{"formula": "DyRh2Ge2", "sg": "I4/mmm", "xc": "r²SCAN", "shear modulus [GPa]": 72, "Young's modulus [GPa]": 185}
{"formula": "CdIn2S4", "sg": "Fd-3m", "xc": "r²SCAN+rVV10", "formation energy [eV/atom]": -0.82}
{"formula": "Cd3BeTe4", "sg": "I-42m", "xc": "r²SCAN+rVV10", "volume [Å³/atom]": 31.2}
{"formula": "antifluorite beryllium carbide", "xc": "HSE", "volume [Å³/atom]": 6.7, "lab value": "volume 6.77 Å³/atom (diffraction)"}
{"formula": "LiVN2", "sg": "Pna21", "xc": "r²SCAN", "bulk modulus [GPa]": 87}
{"formula": "ZnZrNb2O8", "sg": "C2/c", "xc": "r²SCAN", "formation energy [eV/atom]": -2.92}
{"formula": "Mn5Ge", "sg": "P-3m1", "xc": "r²SCAN", "density [g/cm³]": 6.54, "energy above competing phases [meV/atom]": 62, "cohesive energy [eV/atom]": 3.39, "states at Fermi level [per eV per atom]": 0.60}
{"formula": "AcAu2Cd4", "sg": "I4/mmm", "xc": "r²SCAN", "formation energy [eV/atom]": -0.28}
{"formula": "TmOs2Si2", "sg": "I4/mmm", "case": "(001) surface", "xc": "r²SCAN", "surface energy [J/m2]": 1.72}
{"formula": "Nd5AsS4", "sg": "I4/mmm", "xc": "r²SCAN", "shear modulus [GPa]": 44, "Young's modulus [GPa]": 114}
{"formula": "TlSmS2", "sg": "R-3m", "xc": "r²SCAN+rVV10", "remark": "4f moments left out", "magnetic moment [μB/atom]": 0.00}
{"formula": "Ti3ON3", "sg": "I-43m", "xc": "r²SCAN", "magnetic moment [μB/atom]": 0.00}
{"formula": "KAlTe2", "sg": "I4/mcm", "xc": "r²SCAN+rVV10", "density [g/cm³]": 4.21, "cohesive energy [eV/atom]": 3.37}
{"formula": "mercury(II) tungstate", "sg": "C2/c", "xc": "HSE", "calculated least direct gap [eV]": 4.22, "calculated band gap with spin-orbit coupling [eV]": 3.86, "density [g/cm³]": 8.86, "energy above competing phases [meV/atom]": 9, "lab value": "density 9.212 g/cm³ (monoclinic)"}
{"formula": "Sr2Pd2Sn", "sg": "Fdd2", "xc": "r²SCAN+rVV10", "volume [Å³/atom]": 25.4}
{"formula": "RbPrZnSe3", "sg": "Cmcm", "xc": "r²SCAN", "density [g/cm³]": 4.74, "energy above competing phases [meV/atom]": 13}
{"formula": "CaRh2Si", "sg": "Pnma", "xc": "r²SCAN", "density [g/cm³]": 6.87, "energy above competing phases [meV/atom]": 117, "cohesive energy [eV/atom]": 5.16, "states at Fermi level [per eV per atom]": 0.42}
{"formula": "Ca6ZrSe8", "sg": "Fm-3m", "xc": "r²SCAN+rVV10", "binding energy of a hydrogen-like donor [meV]": 118.5, "orbital radius of a hydrogen-like donor [Å]": 5.15, "static permittivity that screens a point charge": 12.1}
{"formula": "Ta3Ni", "sg": "P42/n", "xc": "r²SCAN", "formation energy [eV/atom]": -0.07}
{"formula": "barium cuprate", "sg": "Cmcm", "case": "(101) face", "xc": "r²SCAN", "surface energy [J/m2]": 0.59}
{"formula": "Sm2Cd3Sn3", "sg": "Pmmm", "case": "(112) face", "xc": "r²SCAN", "remark": "on (112), with the saddle 0.13 eV below the gas", "barrier to splitting gaseous H2O in r2SCAN [eV]": 0.00}
{"formula": "zinc nitride", "sg": "Ia-3", "case": "cobalt interstitial (Co_i)", "xc": "r²SCAN", "remark": "may include the filling of a band, with the framework broken", "binding energy of one added Co atom [eV]": -2.75}
{"formula": "Ca3Ga2Si3O12", "sg": "Ia-3d", "xc": "HSE06 (on a learned potential's structures, which DFT didn't relax again where its forces were small, with any size correction from that potential's own relaxations, and in HSE06's lattice)", "migration barrier for interstitial H in all three directions, by HSE06 [eV]": 0.603}
{"formula": "scheelite cerium(IV) germanate", "case": "(112) face", "xc": "r²SCAN", "surface energy [J/m2]": 0.98}